Simulation summary

Ca2PdIrIn (Pmmn), ordered Pmmn structure with 0% unlike-atom pairs by PBEsol => average volume per atom 22 Å³ per atom
Ta4VFe5 (P4/mmm) by r2SCAN+rVV10 (remark: doubtful) => average volume per atom 14 Å³ per atom
Ta3Mn8Mg (P3m1) by GAM => electronic DOS in a window of about ±0.4 eV centered on the Fermi energy 1.044 states/eV per atom, electron spin polarization in an energy window around E_F 26.97 %, max. atomic spin moment m_s 1.814 μ_B
Co3Ga (I4/mmm) by PBEsol => ρ 9.200 g/cm^3, average distance from each atom to its closest neighbor 2.482 Å, a-axis lattice constant 3.617 Å, average distance from the Co site to its 12 nearest neighbors 2.508 Å
In5GaSe8 (I-4) by r2SCAN => electronic DOS in a window of about ±0.4 eV centered on the Fermi energy 0.257 states/eV per atom
BaSrCo2O6 (P4/mmm), initial space group P4/mmm by SevenNet-0 (machine-learned potential) => average volume per atom 12 Å³ per atom
YPt2NiGa4 (R-3m) by HSE06 => bulk modulus 124 GPa
RuWMoO8 (Cm), +1.5% (100) biaxial strain by PBEsol => average volume per atom 13 Å³ per atom
CoPtNi2Cu4 (I4mm) by HISS (remark: doubtful) => average volume per atom 13 Å³ per atom
C4H4Cl2HgN2 (C2/c) by MS-PBEl (remark: doubtful: it includes the strain energy of another functional's geometry) => enthalpy of formation 0.0 eV atom⁻¹
Ir7Ni5 (Pmm2) by PBEsol => calculated bandgap energy 0.0 eV
silicon(IV) fluoride (I-43m) by PET-OMat-S+D3(BJ) (machine-learned potential) => average volume per atom 16 Å³ per atom [experiment: volume 15.83 Å³/atom (diffraction)]